Calculated properties

We ran r2SCAN+D3(BJ) on C9H11ClN2O (P-1) (at 1 GPa) and found that its theoretical E_g^dir is 2.881 eV.
When C6H3Cl2NO2 (P21/m) is calculated with DSH, the theoretical E_g^dir is 5.122 eV.
When beta-Si3N4 (P63/m) (-2.4% uniaxial strain along [0001], other dimensions held) is calculated with HSE06@PBE, the theoretical E_g^dir is 6.373 eV. In the lab, unstrained Si3N4 (cubic spinel, Fd-3m) shows a band gap of 4.8 eV (powder, soft X-ray absorption and emission spectroscopy).
When MgSnS2 (P4/nmm) (on the lattice of MgSnSe2) is calculated with DFT-r2SCAN, the theoretical E_g^dir is 1.461 eV.
We ran r2SCAN+rVV10 on RbKGe2H6 (Pm) and found that its theoretical E_g^dir is 2.853 eV.
When lead chromium oxide (PbCr2O5) (P21/m) is calculated with DFT-HSE06 (remark: not the ground state), the theoretical E_g^dir is 2.464 eV and the max. atomic spin moment m_s is 1.662 μ_B.
When Ag3TaSSe3 (R3m) (+2% biaxial strain in the (11-20) plane) is calculated with DD-RSH-CAM, the theoretical E_g^dir is 3.712 eV.
We ran DD-r2SCANH on C23H11F5Te2S2 (P-1) and found that its theoretical E_g^dir is 2.801 eV.
We ran DFT-HSE06 on barium tantalum oxide (Ba4Ta2O9) (P63/m) (at 4 GPa) and found that its theoretical E_g^dir is 5.375 eV.
We ran GW (G0W0 from r2SCAN) on Mg4Mo3WN8 (Imm2) (-3% biaxial strain in the (001) plane) and found that its theoretical E_g^dir is 1.956 eV.
We ran HLE17 on AlOBr (Pmmn) and found that its theoretical E_g^dir is 5.351 eV.
We ran r2SCAN+D3(BJ) on MgGeO3 (P21/m) (at 2 GPa) and found that its theoretical E_g^dir is 3.990 eV. As measured, MgGeO3 (Pbca) at ambient pressure has an optical gap of 5.68 eV (polycrystal, 295 K, diffuse reflectance).
We ran HSEsol+SOC on calcium titanium lead oxide (CaTiPb2O6) (F-43m) (on the lattice of CaZrPb2O6) and found that its theoretical E_g^dir is 2.689 eV and its median optical transition energy E_med is 6.609 eV.
When Cs3AlF6 (I4/m) is calculated with M06-SX, the theoretical E_g^dir is 8.963 eV.
We ran DFT-HSE06 on C4H7I2NTe2 (Cc) and found that its theoretical E_g^dir is 2.795 eV.
When wurtzite CdS (P63mc) is calculated with HSE06@PBE, the theoretical E_g^dir is 2.126 eV. In experiments on CdS (P63mc), the band gap is 2.42 eV (hexagonal).